{"formula": "half-Heusler ScAuPb", "xc": "r2SCANh", "volume [Å³/atom]": 23.5}
{"formula": "Co2 In1 Sn1 W4", "sg": "Cmcm, orthorhombic", "xc": "r2SCAN", "volume [Å³/atom]": 16.7}
{"formula": "half-Heusler HfRhSb", "xc": "r2SCAN", "volume [Å³/atom]": 20.4}
{"formula": "Fe1 Pd12 Pt3", "sg": "Im-3m, cubic", "xc": "r2SCAN", "volume [Å³/atom]": 14.9}
{"formula": "Al3 O6 V1", "sg": "R3, rhombohedral", "xc": "r2SCAN+U", "volume [Å³/atom]": 8.9}
{"formula": "Mo1 O4 Zn1", "sg": "C2/m, monoclinic", "xc": "r2SCAN", "volume [Å³/atom]": 13.4, "lab value": "Mo1 O4 Zn1 (P-1): volume 14.27 Å³/atom (diffraction)"}
{"formula": "Fe1 Rh2 Zn1", "sg": "I4/mmm, tetragonal", "xc": "r2SCAN", "volume [Å³/atom]": 13.3}
{"formula": "Hf1 Se2 Si6 Ti1 Zr2", "sg": "Pmma, orthorhombic", "xc": "r2SCAN", "volume [Å³/atom]": 17.0}
{"formula": "Ir8 Tl1 W1", "sg": "Cmmm, orthorhombic", "xc": "r2SCAN", "volume [Å³/atom]": 16.4}
{"formula": "Ge1 Se2", "sg": "Fdd2, orthorhombic", "xc": "r2SCAN+rVV10", "volume [Å³/atom]": 29.2}
{"formula": "Cu1 Nd3 O1", "sg": "Cmcm, orthorhombic", "xc": "r2SCAN", "volume [Å³/atom]": 22.8}
{"formula": "Mg2 O4 Pd1", "sg": "P4122, tetragonal", "xc": "r2SCAN+rVV10", "volume [Å³/atom]": 10.8}
{"formula": "As1 Pd1 Te1", "sg": "P213, cubic", "xc": "r2SCAN", "volume [Å³/atom]": 21.5}
{"formula": "CuCrO4", "sg": "P-1", "xc": "r2SCAN+U+rVV10", "volume [Å³/atom]": 11.4}
{"formula": "Ga1 Si5 Ta3", "sg": "C2, monoclinic", "xc": "r2SCAN", "volume [Å³/atom]": 14.7}
{"formula": "Pb2 Pt5 Sc1", "sg": "I4/mmm, tetragonal", "xc": "r2SCAN", "volume [Å³/atom]": 20.6}
{"formula": "Li29MgZnO(CN2)15(NH2)", "sg": "Cm", "xc": "r2SCAN+rVV10", "volume [Å³/atom]": 11.7}
{"formula": "Al16 In15 Sb31 Se1 Tc1", "sg": "Cm, monoclinic", "xc": "r2SCAN+rVV10", "volume [Å³/atom]": 31.5}
{"formula": "Ni2 P1 Si1", "sg": "Pbca, orthorhombic", "xc": "r2SCAN", "volume [Å³/atom]": 12.3}
{"formula": "B1 Cu1 F6", "sg": "P21/c, monoclinic", "xc": "r2SCAN+rVV10", "volume [Å³/atom]": 10.7}
{"formula": "Mo2 O11 V2", "sg": "C2/m, monoclinic", "xc": "r2SCAN", "volume [Å³/atom]": 13.5}
{"formula": "Sc2 Se1 Te2", "sg": "R-3m, rhombohedral", "xc": "r2SCAN+rVV10", "volume [Å³/atom]": 27.5}
{"formula": "Y4Cd3F18", "sg": "I-43m", "xc": "r2SCAN", "volume [Å³/atom]": 12.2}
{"formula": "Nd3As4Se3", "sg": "Pm", "xc": "r2SCAN+rVV10", "volume [Å³/atom]": 23.7}
{"formula": "B4 In2 Mg1 O12 Ti1", "sg": "P-1, triclinic", "xc": "HSE06", "volume [Å³/atom]": 9.8}
{"formula": "K4Hf3Ti9N16", "sg": "P4mm", "xc": "r2SCAN", "volume [Å³/atom]": 12.9}
{"formula": "Cs3 K1 O8 W2", "sg": "P-3m1, trigonal", "xc": "r2SCAN+U", "volume [Å³/atom]": 22.0}
{"formula": "LiZr2Ta3N6", "sg": "P63/mcm", "xc": "r2SCAN", "volume [Å³/atom]": 10.7}
{"formula": "YRu6As4", "sg": "P-6m2", "xc": "r2SCAN", "volume [Å³/atom]": 15.3}
{"formula": "Ba1 Fe1 Ge1 Mn4 P2", "sg": "P4/mmm, tetragonal", "xc": "r2SCAN", "volume [Å³/atom]": 17.6}
{"formula": "Ac1 Bi3 K3 Rb1 S8", "sg": "R32, rhombohedral", "case": "no spin", "xc": "r2SCAN+rVV10", "volume [Å³/atom]": 28.4}
{"formula": "Ag1 S3 Ta1", "sg": "Cmcm, orthorhombic", "xc": "r2SCAN", "volume [Å³/atom]": 18.6, "lab value": "volume 18.39 Å³/atom (diffraction)"}